{"formula": "MgSiO3", "sg": "C2/m", "case": "+3% biaxial strain in the (100) plane", "xc": "rigid-ion Morse (force field)", "min. optical phonon freq. at Γ (imag. as negative) [cm^-1]": 162.9}
{"formula": "InPO4", "sg": "P3121", "xc": "PBEsol", "remark": "doubtful", "direction-averaged hole mass m_h (harmonic mean) [m_e]": 4.118}
{"formula": "W2ReO9", "sg": "Cmmm, No. 65", "xc": "LDA", "calculated band gap E_g [eV]": 0.0}
{"formula": "MgAl2CGe", "sg": "P3m1, No. 156", "case": "+2.4% strain applied along the [0001] axis", "xc": "r2SCAN", "⟨ε_⊥⟩ [%]": -0.496}
{"formula": "Na2TaBiO6", "sg": "P4/mmm, No. 123", "case": "-1% strain applied along the [100] axis", "xc": "PBE", "remark": "doubtful", "mean density of states in a window of roughly ±0.2 eV centred on E_F [states/eV per atom]": 0.134}
{"formula": "PbZnS2", "sg": "R3m, No. 160", "xc": "PET-OMat-S (machine-learned potential)", "ΔE_f [eV/atom]": -0.5}
{"formula": "AgP2", "sg": "P21/c, No. 14", "case": "ε_biax = -1% in the (001) plane", "xc": "PBEsol", "lattice parameter a [Å]": 6.078, "unit-cell parameter b [Å]": 4.970, "cell length c [Å]": 7.812, "volumetric mass density [g cm⁻³]": 5.189, "mean nearest-neighbour distance [Å]": 2.277, "shortest Ag–neighbor distance in the first coordination shell [Å]": 2.450, "measured": "AgP2 (P21/c): a = 6.217, b = 5.059, c = 7.806 Å (on the paper's own axes); unstrained AgP2 (P21/c): density = 5.01 g/cm³"}
{"formula": "Mg2TiSiO6", "sg": "R3", "case": "at 3 GPa", "xc": "PBE", "average volume per atom [Å^3/atom]": 10}